First-principles data

formula, symmetry, case, method, remark, result, expt.
MgCoO2, R-3m, -, LDA (VWN), -, electronic DOS in a window of about ±0.2 eV centered on the Fermi energy 0.675 states/eV per atom; mean Fermi velocity ⟨v_F⟩ 1.321 10⁵ m/s; spin polarisation in the vicinity of the Fermi level -100 %; maximum atom-resolved spin moment 2.552 μB, -
ScAlO3, Cm, -0.8% uniaxial strain along [100], SevenNet-l3i5 (machine-learned potential), -, elastic strain energy 0.311 meV/atom; uniaxial stress (tension positive) -1.117 GPa, -
stishovite (SiO2), P42/mnm, -, AM05, -, relative total energy (P1 phase taken as zero) -26.06 meV/atom, -
Ge2SSe, Pmn21, -, rVV10, -, directionally averaged hole effective mass (harmonic mean) 0.393 m_0; Hill-averaged shear modulus G_H 17.08 GPa; modulus of elasticity (Hill average) 42.91 GPa; ν (Hill average) 0.257, -
InScO3, P3m1, -, LAK, without LO-TO splitting, highest-frequency Γ mode without LO–TO splitting 567 1/cm, -
InBPAs, Pmm2, -, PET-OMat-S (machine-learned potential), -, bulk modulus B_0 81 GPa, -
Li4CuInSn2, R-3m, -, PET-MAD-S 1.6 (machine-learned potential), without LO-TO splitting, highest-frequency Γ mode without LO–TO splitting 387 1/cm, -
TiTaNb2N4, P3m1, -, PET-MAD-S 1.6 (machine-learned potential), -, ΔE_f -1.49 eV per atom, -
Na3LiBr4, P-43m, -, PET-OMAD-S (machine-learned potential), -, wavenumber of the lowest-lying optical phonon at the Brillouin zone centre (negative if imaginary) 31.01 1/cm, -
Mn2Ni4HgSi, R-3m, -, optB88-vdW, doubtful: it includes the strain energy of another functional's geometry, ΔE_f -0.08 eV per atom, -
Ga2AlAs3, I-4m2, -, GW (G0W0 from PBE), -, calculated energy band gap 1.41 eV, -
Cs2InTlH6, Fm-3m, -, DFT (r2SCAN), -, calculated min. direct gap 1.630 eV, -
PtNi3Ge4, Pmc21, under uniaxial strain of +3% in the [100] direction, DFT (LDA), doubtful, elastic strain energy 4.214 meV/atom, -
HgAl2Te4, I-4, under 2 GPa pressure, DFT (LDA), -, calculated min. direct gap 1.500 eV, -
ZrH2, I41/amd, -, DFT (PBE), -, volume 12.2 Å^3/atom, ZrH2 (I4/mmm): volume 9.25 Å³/atom (diffraction)
Sn3Se2Te, Immm, -, WC, -, ΔE_f -0.43 eV per atom, -
GeSiCSn, Cm, -, DFT (PBEsol), -, volume 18.0 Å^3/atom, -
RuV3O8, Cmmm, -1% uniaxial strain along [001], DFT (PBEsol), -, electronic DOS in a window of about ±0.4 eV centered on the Fermi energy 0.547 states/eV per atom; spin polarisation in the vicinity of the Fermi level 36.70 %; maximum atom-resolved spin moment 0.485 μB, -
Ge3Si3N8, Pm, -1.5% equibiaxial strain in (001), DFT (PBEsol), -, elastic strain energy 6.514 meV/atom; mean biaxial stress (tension positive) -6.128 GPa, -
In5P4As, Imm2, -, PBE+D3(BJ), -, volume 26.4 Å^3/atom, -
NaLiTa2O6, Amm2, -, HSE06@PBE, -, calculated energy band gap 4.35 eV, -
Fe5Co2Ni3, P2/m, under uniaxial strain of -1% in the [010] direction, DFT (PBE), -, calculated energy band gap 0.00 eV, -
CdZnS2, P3m1, -, DFT (PBEsol), without LO-TO splitting, highest-frequency Γ mode without LO–TO splitting 324 1/cm, -
Gd2Rh3Si5, Ibam, -, PBE+U, -, maximum atom-resolved spin moment 6.900 μB, -